Calculated properties

tetragonal Mn3IrN (P-4m2, tetragonal), -2.4% uniaxial strain along [100] by GGA-PBE -> atomic volume 11.4 A^3/atom; vs observed: unstrained Mn3IrN (Pm-3m): volume = 11.98 Å³/atom (diffraction)
monoclinic PdCrO2 (C2/m, monoclinic), +1% biaxial strain in the (001) plane by GGA-PBEsol -> atomic volume 10.9 A^3/atom
cubic ScPb2BiO6 (Fm-3m, cubic) by SevenNet-0 (machine-learned potential) -> atomic volume 14.6 A^3/atom
trigonal HfTiS4 (P-3m1, trigonal), -1% biaxial strain in the (0001) plane by PET-OMat-S+D3(BJ) (machine-learned potential) -> atomic volume 19.6 A^3/atom
monoclinic Pb3ZrTi2O9 (Pm, monoclinic) by MACE-MPA-0 (machine-learned potential) -> atomic volume 14.8 A^3/atom
trigonal GaAl2As2Bi (P3m1, trigonal) by DFT-LDA -> atomic volume 25.0 A^3/atom
tetragonal K3NbO8 (I-42m, tetragonal) by revTPSS -> atomic volume 15.8 A^3/atom
trigonal WGe2SiO8 (P3, trigonal) by SevenNet-0 (machine-learned potential) -> atomic volume 20.9 A^3/atom
monoclinic Ni4GeSi3 (Pm, monoclinic), +1.5% uniaxial strain along [100] by GFN1-xTB (tight binding) (remark: doubtful: it relaxed to a cell whose proportions differ from the given one's by over 8%) -> atomic volume 13.9 A^3/atom
Cs2Ni3P2I2 (Fmm2), at 2 GPa by DFT-LDA -> atomic volume 24.1 A^3/atom
tetragonal K2BaGeO4 (I-4, tetragonal) by WC -> atomic volume 19.7 A^3/atom
AuCr2GaO4 (C2/m) by GGA-PBEsol (remark: not the ground state) -> atomic volume 11.5 A^3/atom
bcc Bi by CHGNet 0.3.0 (machine-learned potential) -> atomic volume 32.3 A^3/atom; vs observed: Bi (R-3m): volume = 35.07 Å³/atom (78 K, diffraction)
trigonal TiWN2 (P3m1, trigonal) by GGA-PBE -> atomic volume 12.0 A^3/atom
cubic BiO2 by MACE-MPA-0 (machine-learned potential) -> atomic volume 14.2 A^3/atom; vs observed: BiO2 (P21/m): volume = 23.80 Å³/atom (298 K, diffraction)
rhombohedral InAlN2 (R3m, rhombohedral), at 1.5 GPa by revPBE -> atomic volume 13.3 A^3/atom
trigonal TaWS2Se2 (P3m1, trigonal), -1.5% biaxial strain in the (0001) plane by PBE+D3(BJ) -> atomic volume 18.8 A^3/atom
Sn2HfTiO6 (Amm2) by GGA-PBE -> atomic volume 13.8 A^3/atom
orthorhombic TiW6 (Fmmm, orthorhombic) by PET-OMAD-S (machine-learned potential) -> atomic volume 15.7 A^3/atom
rock salt AgCl (Fm-3m, cubic) by GFN1-xTB (tight binding) -> atomic volume 21.7 A^3/atom; vs observed: volume = 21.33 Å³/atom (diffraction)
tetragonal CdHg4S5 (I-4m2, tetragonal) by rev-vdW-DF2 -> atomic volume 26.7 A^3/atom
Dy2Hf2O7 (Fd-3m), +0.5% uniaxial strain along [110] by PET-OMat-S (machine-learned potential) -> atomic volume 13.2 A^3/atom
cubic Ba2ZrTiO6 (Fm-3m, cubic), at 20 GPa by GGA-PBE -> atomic volume 12.6 A^3/atom
Ge2CO6 (C2) by MACE-MPA-0 (machine-learned potential) -> atomic volume 11.7 A^3/atom